Simulation summary

AgScY2 (P4/mmm, No. 123) was studied in EV93, where its density of states within about 0.2 eV of the Fermi level equals 1.536 states/eV per atom and its mean Fermi velocity equals 2.188 10⁵ m/s.
Within DFT (r2SCAN), a (110) film of Ta3Ag2 (about 7 Å thick) is found to have a density of states within about 0.2 eV of the Fermi level of 0.649 states/eV per atom.
an Al2ZnAu2(010) slab (Pmmn, No. 59) (10.8 Å film) was studied in SOGGA (remark: doubtful), where its density of states within about 0.2 eV of the Fermi level equals 0.274 states/eV per atom.
AgPd2Y4 (R-3m, No. 166) was studied in hybrid DFT (HSE06), where its density of states within about 0.2 eV of the Fermi level equals 0.578 states/eV per atom.
In experiments on CeRuSiH (P4/nmm), the ordered moment is 1.68 μB (for Ce, 1.5 K, neutron powder diffraction). Within PBEsol+SOC, CeRuSiH (P4/nmm) is found to have a density of states within about 0.2 eV of the Fermi level of 1.418 states/eV per atom, a largest spin moment on one atom of 0.277 μB and a largest orbital moment on one atom, in size of 0.157 μB.
Within r²SCAN+SOC, a Pt2YCa(110) slab (Fm-3m, No. 225) (12.1 Å film) (remark: doubtful) is found to have a density of states within about 0.2 eV of the Fermi level of 0.498 states/eV per atom.
Within DFT (r2SCAN), a CuPd3Fe(110) slab (Cmcm, No. 63) (7.6 Å film) is found to have a density of states within about 0.2 eV of the Fermi level of 0.525 states/eV per atom and a largest spin moment on one atom of 3.589 μB.
ZrFeSb (P63mc) was studied in GAM, where its density of states within about 0.2 eV of the Fermi level equals 0.739 states/eV per atom, its spin polarisation near the Fermi level equals -42.16 % and its largest spin moment on one atom equals 2.032 μB.
A slab cut parallel to the (110) plane of RuV (about 8 Å thick, with Mn for the outermost Ru) was studied in DFT (PBEsol) (remark: doubtful), where its density of states within about 0.2 eV of the Fermi level equals 0.882 states/eV per atom, its spin polarisation near the Fermi level equals -17.54 % and its largest spin moment on one atom equals 0.993 μB.
a CuPt6Co5(010) slab (Cmmm, No. 65) (17.1 Å film) was studied in DFT (r2SCAN), where its density of states within about 0.2 eV of the Fermi level equals 0.727 states/eV per atom, its spin polarisation near the Fermi level equals -56.69 % and its largest spin moment on one atom equals 2.278 μB.
Within hybrid DFT (HSE06), a GaCuAuSc(110) slab (F-43m, No. 216) (8.9 Å film) is found to have a density of states within about 0.2 eV of the Fermi level of 0.304 states/eV per atom.
a ZnPd2V(110) slab (P4/mmm, No. 123) (7.7 Å film) was studied in MS-B86bl, where its density of states within about 0.2 eV of the Fermi level equals 0.627 states/eV per atom, its spin polarisation near the Fermi level equals 26.86 % and its largest spin moment on one atom equals 2.197 μB.
Within DFT-LDA, ScPd5Zn4 (P4/mmm) is found to have a density of states within about 0.2 eV of the Fermi level of 0.331 states/eV per atom.
Within r²SCAN+SOC, an InAuPd(11-20) slab (R-3m, No. 166) (6.6 Å film) is found to have a density of states within about 0.2 eV of the Fermi level of 0.326 states/eV per atom.
Within DFT-LDA, an Al3Cr(0001) slab (P6_3/mmc, No. 194) (9.1 Å film) is found to have a density of states within about 0.2 eV of the Fermi level of 0.499 states/eV per atom, a spin polarisation near the Fermi level of 1.36 % and a largest spin moment on one atom of 1.995 μB.
A slab cut parallel to the (010) plane of In3Rh2Ir (about 13 Å thick ({110} on the underlying cubic axes), with Tl for the outermost In) was studied in SG4, where its density of states within about 0.2 eV of the Fermi level equals 0.527 states/eV per atom.
Within DFT (PBEsol), a W4VTa3(110) slab (P4/mmm, No. 123) (9.0 Å film) is found to have a density of states within about 0.2 eV of the Fermi level of 0.882 states/eV per atom.
Within DFT (r2SCAN), the (110) surface of Ir2CoZn (P4mm) (3.8 Å film) is found to have a density of states within about 0.2 eV of the Fermi level of 0.915 states/eV per atom, a spin polarisation near the Fermi level of -4.04 % and a largest spin moment on one atom of 1.916 μB.
a Nb4TiGe3(101) slab (I4/mcm, No. 140) (11.2 Å film) was studied in DFT (PBEsol), where its density of states within about 0.2 eV of the Fermi level equals 0.721 states/eV per atom.
The (110) surface of YScAuAg (F-43m) (9.8 Å film) was studied in mBEEF, where its density of states within about 0.2 eV of the Fermi level equals 0.901 states/eV per atom.
The (11-20) surface of SrMgPd2 (R-3m) (9.0 Å film) was studied in vdW-DF-C09 (remark: doubtful), where its density of states within about 0.2 eV of the Fermi level equals 0.369 states/eV per atom.
The (010) surface of YSc5S6 (C2/m) (5.5 Å film) was studied in hybrid DFT (HSE06), where its density of states within about 0.2 eV of the Fermi level equals 0.332 states/eV per atom.
Within DFT (r2SCAN), a (001) film of CrPd4 (about 8 Å thick) (remark: not the ground state) is found to have a density of states within about 0.2 eV of the Fermi level of 1.047 states/eV per atom, a spin polarisation near the Fermi level of 62.51 % and a largest spin moment on one atom of 3.710 μB.
The (101) surface of Sr2Cu6As5 (I4/mmm) (12.4 Å film) was studied in r²SCAN+rVV10+SOC (remark: doubtful: the cells may differ in a second way, such as a distortion that only some of them made, so their differences needn't come from the stated change), where its density of states within about 0.2 eV of the Fermi level equals 0.328 states/eV per atom.